monoclinic strontium diphosphate (Sr$_2$P$_2$O$_7$) (space group #12) by r2SCAN meta-GGA → electron effective mass 0.51 m_0
orthorhombic gallium monoxide (GaO) (space group #71) by r2SCANh → calculated bandgap energy 3.11 eV
laitakarite (Bi$_4$Se$_3$), -1.5% axial strain in the [1$\bar{1}$00] direction by MACE-MPA-0+D3(BJ) (machine-learned potential) → mean atomic volume 30.0 Å³ per atom; vs measured: unstrained Bi4Se3 (R-3m): volume = 30.08 Å³/atom (diffraction)
Mg2BeZn3Te6 (space group P3m1) by r2SCAN meta-GGA → mean atomic volume 29.3 Å³ per atom
Sc3Mo (space group Immm) by rMS-RPBEl → mean atomic volume 21.3 Å³ per atom
half-Heusler SnPtTi (space group #216) by PET-OMat-S+D3(BJ) (machine-learned potential) → mean atomic volume 19.5 Å³ per atom; vs measured: volume = 19.48 Å³/atom (diffraction)
hexagonal VZr$_3$Ta$_2$N$_6$ (space group #187) by HISS → electronic density of states near the Fermi level (within about 0.4 eV) 0.298 states/eV per atom
orthorhombic Hg$_2$MgO$_3$ (space group #25) by r2SCAN meta-GGA (remark: without LO-TO splitting) → ω$_{max}$(Γ) 576 cm^-1